Simulation summary

formula  space group  system  functional  remark  magnetic moment per atom [μ_B/atom]  experiment
BaMnGe  No. 129  -1% equibiaxial strain in (100)  TM  -  1.23  -
Au2CrO2  No. 164  -  MS-PBEl  doubtful: the k-mesh, or the interpolation on it, may be too coarse  0.54  -
CoNiCu  No. 156  -  MVS  -  0.87  -
Gd3ScO  No. 221  under 6 GPa pressure  DFT-PBEsol  not the ground state  4.28  -
copper selenite  No. 2  under 8 GPa pressure  r2SCAN+D3(BJ)  not the ground state  0.20  CuSeO3 (Pnma) at ambient pressure: saturation moment per atom = 0.14 μB (powder, magnetometry)
CuAgCoBr4  No. 82  +3% axial strain in the [110] direction  PBE0  -  0.43  -
MnNi2Al  Fm-3m  -  DFT-r2SCAN  -  1.19  -
alpha-manganese selenide  No. 225  -  TPSS  not the ground state  2.39  -
Zn2VO4  No. 12  -  rMS-RPBEl  -  0.14  -
1T-vanadium disulfide  -  applied [11-20]–[0001] shear of +3.38%  DFT-r2SCAN  -  0.33  -
Fe3Cu  No. 139  -  TM  -  1.98  -
rock-salt chromium monocarbide  -  -  DFT (LDA)  -  0.00  -
TiO3  No. 182  at the lattice parameters of IrO3  SCAN  doubtful: the run may have ended in a false, metastable or unconverged electronic or spin state  0.00  -
MnV3Se8  No. 164  -  vdW-DF-cx  -  0.48  -
CaCrMnP2  I-4m2  +1.5% biaxial strain in the (100) plane  SCAN+rVV10  -  0.76  -
Au2AgCoIn2  P-4m2  -  optB88-vdW  not the ground state  0.29  -
CoNi3Al2  No. 10  -  DFT-r2SCAN  -  0.43  -
PdCo8  No. 139  -  HISS  -  1.85  -
SrRuO4F  No. 12  -  DFT-r2SCAN  -  0.14  -
TaMo2CrO6  R3  -  DFT-r2SCAN  doubtful  0.10  -
spinel MgV2O4  -  +3% equibiaxial strain in (001)  LDA (VWN)  not the ground state  0.52  -
TiPt2Se4Te2  P-3m1  +2% uniaxial strain along [11-20], other dimensions held  r2SCAN+rVV10  -  0.03  -
GdSiO  No. 12  +2% axial strain in the [11-20] direction  DFT-r2SCAN  -  0.00  -
TiNi2Pb  Fm-3m  on the lattice of TiNi2Sn  OFR2  -  0.00  -